Simulation summary

Compound; Space group; Case; lab value; Method; Remark; Cell volume per atom [Å^3/atom]
CoNi; P4/mmm; -; -; EAM (force field); -; 11
α-cristobalite silica; P4_32_12; -; volume = 14.27 Å³/atom (diffraction); LDA; -; 14
ordered Ta0.4Nb0.6N; C2/m; under an applied pressure of 12 GPa; -; r²SCAN; -; 10
gamma-Ca2SiO4; Pnma; -1% biaxial strain in the (100) plane; unstrained Ca2SiO4 (Pnma): volume = 13.81 Å³/atom (diffraction); GGA-PBEsol; -; 14
PdRuNi2Ge2Si2; Pm; under an applied pressure of 10 GPa; -; PET-OMat-S (machine-learned potential); -; 13
potassium lithium vanadium sulfide K2LiVS4; Fddd; (001) biaxial strain, ε = -1%; -; PET-MAD-S 1.6 (machine-learned potential); -; 25
Cd2SeS; P63mc; -; -; GGA-PBEsol; -; 26
RhPt intermetallic; R-3m; -; -; GGA-PBEsol; -; 14
CsCl-type CaHg; -; -; -; r²SCAN; -; 27
Si11C; Pm; (001) biaxial strain, ε = +1%; -; r²SCAN; -; 19
tin dioxide (SnO2); P4_2/nmc; -; SnO2 (P42/mnm): volume = 11.97 Å³/atom (diffraction); PW91; -; 12
ordered Cd0.75Zn0.25S; P-43m; (001) biaxial strain, ε = -0.5%; -; GGA-PBEsol; -; 23
MnFeNi6 intermetallic; P4/mmm; (001) biaxial strain, ε = -0.5%; -; PET-OMat-S (machine-learned potential); -; 11
molybdenum cobalt silicide MoCoSi; P-62m; +0.75% [11-20] uniaxial strain; -; GGA-PBE; -; 13
rock-salt chromium nitride; -; -; volume = 8.92 Å³/atom (diffraction); revPBE; "not the ground state; doubtful"; 9
titanium chromium aluminum nitride Ti2Cr2AlN3; P6_3mc; -; -; MACE-MPA-0 (machine-learned potential); -; 10